DFT results

Experiment gives Mo0.5W0.5Se2 (monolayer, P63/mmc) an optical gap of 1.57 eV (monolayer, 300 K, photoluminescence).
Q: What does GW (G₀W₀@LDA) give for MoWSe4 in P-6m2?
A: The calculated band gap is 1.08 eV.

Task: estimate the RPBE result for KLaHf2O6 in Amm2.
Answer: calculated band gap 3.58 eV